DFT results

Task: estimate the HSE06 hybrid DFT result for Li2GeAs2 (C2/c).
Answer: calculated band gap 0.3 eV

As measured, YPtSb (F-43m) has a band gap of 0.16 eV (high-temperature resistivity).
Task: estimate the HSE06 hybrid DFT result for yttrium platinum antimonide (YPtSb) (P6₃mc).
Answer: calculated band gap 0.0 eV

Task: estimate the r²SCAN+U result for BiMn₂O₂(PO₄) (Cmcm).
Answer: calculated band gap 2.4 eV

Q: What does r2SCAN meta-GGA give for TaRuB (P6̄2m)?
A: The calculated band gap is 0.0 eV.

Q: What does r2SCAN meta-GGA give for K₂Np₄O₁₃ (I4/mmm)?
A: The calculated band gap is 0.5 eV.

Q: What does HSE06 hybrid DFT give for Rb₆(O₂)Br₄ (C2/c)?
A: The calculated band gap is 3.1 eV.

Q: What does HSE06 hybrid DFT give for lead zinc tungstate (Pb₂ZnWO₆) (Pmn2₁)?
A: The calculated band gap is 3.7 eV.

Task: estimate the HSE06 hybrid DFT result for rubidium indium diselenide (RbInSe₂) (I4/mcm).
Answer: calculated band gap 2.7 eV

Q: What does r²SCAN+U+rVV10 give for MnMoTeBr₃ (Cmc2₁)?
A: The calculated band gap is 1.4 eV.

In experiments on MgTiO3 (R-3), the band gap is 3.7 eV (geikielite).
Task: estimate the evGW0 result for geikielite (magnesium titanate).
Answer: calculated band gap 6.4 eV

Q: What does r2SCAN meta-GGA give for GdHgIn₆ (Fm3̄m)?
A: The calculated band gap is 0.0 eV.

As measured, NaYS2 (R-3m) has a band gap of 4.01 eV (doped, band edge in photoluminescence excitation).
Q: What does HSE06 hybrid DFT give for sodium yttrium sulfide (NaYS₂) (P6₃mc)?
A: The calculated band gap is 3.4 eV.